First-principles data

MnPTe3, two-dimensional structure; HSEsol; calculated bandgap energy: 0.0 eV
TlPbBr3 [Pnma]; PBE0@PBE; calculated bandgap energy: 4.2 eV
Ru2CoPtAl4 [P4/mmm, no. 123], (110) slab, film 10.5 angstroms in thickness; BLYP; calculated bandgap energy: 0.0 eV
In3Al2GaP3As3 [Cm, no. 8], (010) slab, film 18.4 angstroms in thickness; revPBE; calculated bandgap energy: 1.2 eV
NbPt2 [Immm, no. 71], (010) slab, film 6.0 angstroms in thickness; GGA-PBEsol; calculated bandgap energy: 0.0 eV
1T-tantalum disulphide [P-3m1, no. 164], two-dimensional structure, 3-layer-thick film; revPBE; calculated bandgap energy: 0.0 eV
Sc3InAlN5 [I4mm, no. 107], (110) slab, film 4.5 angstroms in thickness; GGA-PBE; calculated bandgap energy: 0.7 eV
tin(II) oxide (SnO) [Pnma, no. 62], two-dimensional structure, 3-layer-thick film; HSE; calculated bandgap energy: 2.7 eV; vs experimental value: SnO (P4/nmm): optical gap = 4.2 eV (nanostructure, 1 layer, electron energy-loss onset)
SnGe2SiO8 [Pmmm]; r²SCAN; calculated bandgap energy: 1.9 eV
zinc-blende GaP [F-43m], (110) surface, 9.6 Å film; PBE0@PBE; calculated bandgap energy: 2.2 eV; vs experimental value: bulk GaP (zincblende, F-43m): band gap = 2.2 eV (300 K)
AlB3N4 [Amm2, no. 38]; HSE06@PBE; calculated bandgap energy: 4.7 eV
rock-salt ScN [Fm-3m], (110) surface, 16.0 Å film; GGA-PBE (remark: doubtful: the gap is so narrow that the bands may be crossed or inverted); calculated bandgap energy: 0.1 eV; vs experimental value: bulk ScN (Fm-3m): band gap = 0.9 eV
HfSn3Se6S2, two-dimensional structure; HSE06@PBE; calculated bandgap energy: 0.9 eV
ordered NiGe0.5Si0.5 [Pmn21, no. 31], (010) slab, film 5.3 angstroms in thickness; GGA-PBE; calculated bandgap energy: 0.0 eV
WC-type niobium(III) nitride [P-6m2, no. 187], (11-20) slab, film 5.9 angstroms in thickness; PBE+SOC; calculated bandgap energy: 0.0 eV; vs experimental value: bulk NbN (Fm-3m): band gap = 0 eV (a metal, no gap)
BiVC2 [P63mc, no. 186], two-dimensional structure, 3-layer-thick film; LDA; calculated bandgap energy: 0.0 eV